crystal & symmetry & system & method & remark & result & measured \\
\hline
MoCu2O4 & No. 88 & - & r2SCAN+U & - & V/N 19.0 Å³/atom & - \\
Ga2Mg21Ca11Na2O36 & No. 156 & (10-11) surface & DFT-r2SCAN & - & surface energy γ 1.91 J m-2 & - \\
Hf3CO & R3m & - & DFT-r2SCAN & - & formation enthalpy -1.55 eV per atom & - \\
Na3PtAg2Sn3 & Pnma & (101) surface & DFT-r2SCAN & - & surface energy γ 0.50 J m-2 & - \\
Sc2CuCsS4 & No. 10 & - & r2SCAN+rVV10 & - & formation enthalpy -1.75 eV per atom & - \\
W4NiCuO11Te2 & No. 119 & - & DFT-r2SCAN & - & theoretical band-gap energy 0.00 eV & - \\
In9Se8 & No. 194 & no spin & r2SCAN+rVV10 & - & V/N 31.4 Å³/atom & - \\
NiFe2Tb2Si5 & No. 72 & (1 2 1) surface & DFT-r2SCAN & - & work function φ 3.26 eV & - \\
tau1-Al3Fe3Si2 & - & (1 0 -1) surface & RPBE & on (10−1), N next to Al, H to Fe & dissociative adsorption barrier of gas-phase NH3 (RPBE) 0.01 eV; activation barrier Ea for NH3(ads) dissociation calculated with the RPBE functional 0.84 eV; ETS for NH3 dissociation in RPBE 0.01 eV; RPBE energy of NH3 fragments coadsorbed on neighboring sites -1.07 eV & - \\
MgLiCs2AsSe & No. 12 & (0 0 1) surface & band alignment in G0W0 (on r2SCAN's bands) & - & G₀W₀ ionisation potential (IP) 2.50 eV; G0W0 electron affinity of the most stable surface -0.33 eV & - \\
LaPbS & No. 59 & (0 1 2) surface & r2SCAN+rVV10 & perhaps lowered by a distortion & surface energy γ 0.83 J m-2 & - \\
indium(III) selenide & No. 160 & - & DFT-HSE06 & - & theoretical Eg^dir 1.40 eV; theoretical electronic band gap Eg with SOC included 1.15 eV & band gap 1.25 eV (alpha (3R), rhombohedral layered, 300 K, scanning tunnelling spectroscopy) \\